Computed values

According to DFT (r2SCAN), Co2Pd2Pt (I4/mmm) has a V/N of 13.6 Å³/atom.

At the DFT (r2SCAN) level, K₃V(O₂)₄ (potassium tetraperoxovanadate) (I4̄2m, No. 121) (treated as non-magnetic) shows a calculated VBM–CBM gap of 1.46 eV.

At the r2SCAN+U level, the rubidium titanium fluoride Rb₂Ti₃F₁₄ (P6̄, No. 174) shows a heat of formation of -3.52 eV atom⁻¹.

According to r2SCAN+rVV10, the rubidium sodium holmium bromide RbNa₂HoBr₆ (C2, No. 5) has a V/N of 36.1 Å³/atom.

According to DFT (r2SCAN), Si₂OF₆ (R3̄, No. 148) has a V/N of 14.0 Å³/atom.

At the r2SCAN+rVV10 level, K2LiAlP2 (Ibam) shows a V/N of 22.6 Å³/atom.

At the hybrid DFT (HSE06) level, orthorhombic germanium selenide shows a calculated VBM–CBM gap of 1.36 eV. In the lab, it shows a band gap of 1.0 eV (single crystal, optical absorption).

According to rev-vdW-DF2, Ba(PF₆)₂ (barium hexafluorophosphate) (P1̄, No. 2) has a heat of formation of -2.97 eV atom⁻¹.